Simulation summary

1. rhombohedral HgSc4Sb4S [R3m]: LDA (remark: doubtful: it includes the strain energy of another functional's geometry) formation energy -0.39 eV/atom
2. rhombohedral GaIn4As3P2 [R3m], pressure: 3 GPa: optB88-vdW calculated band gap 0.00 eV
3. rhombohedral CaMnSi2O6 [R-3], [11-20] axis strained uniaxially by -3%: HSE06 magnetic moment 0.50 μB/atom
4. cubic RhSi2 [Fm-3m]: PET-OMAD-S (machine-learned potential) Poisson's ratio (Hill average) 0.400, longitudinal speed of sound in a polycrystal 5.997 km/s, transverse speed of sound in a polycrystal 2.452 km/s, elastic Debye temperature 335.9 K
5. orthorhombic Sc2AlN3 [Immm], [001] axis strained uniaxially by -1.5%: r²SCAN (remark: without LO-TO splitting) highest zone-center phonon 652 cm-1
6. orthorhombic HfSnO4 [Cmmm], pressure: 3 GPa: GGA-PBEsol (remark: without LO-TO splitting) highest zone-center phonon 779 cm-1
7. zinc-blende GaN [F-43m], pressure: 12 GPa: PET-OMAD-S (machine-learned potential) volume 10.7 Å³/atom [expt.: GaN (P63mc) at ambient pressure: volume = 11.52 Å³/atom (diffraction)]
8. L12 MnNi3 [Pm-3m], uniaxially strained by +2% along [110], zero transverse strain: r²SCAN magnetic moment 1.40 μB/atom [expt.: unstrained MnNi3 (Cu3Au type, Pm-3m): saturation moment per atom = 1.1 μB (0 K, ordered state)]
9. SrMgSb [I4/mmm], on the lattice of CaMgSb: r²SCAN lowest optical phonon at the zone centre (negative if imaginary) 70.95 cm⁻¹
10. tetragonal Ti2InAlC [P4/mmm], in the Sc2InAlC lattice: PBEsol+DMFT largest lasting moment of a d shell in the paramagnet 0.310 μB, largest instantaneous moment of a d shell 1.643 μB, mass enhancement of the quasiparticles 1.281
11. orthorhombic PtNO2F6 [Cmmm], pressure: 1.5 GPa: PBEsol+SOC (remark: doubtful: the gap is so narrow that the bands may be crossed or inverted) calculated smallest direct gap 0.224 eV
12. TiV2Si6 [C222]: GGA-PBEsol density of states within about 0.2 eV of the Fermi level 0.335 states/eV per atom, shear modulus (Hill average) 148.0 GPa, Young's modulus (Hill average) 346.7 GPa, Poisson's ratio (Hill average) 0.171, longitudinal speed of sound in a polycrystal 9.046 km/s, transverse speed of sound in a polycrystal 5.697 km/s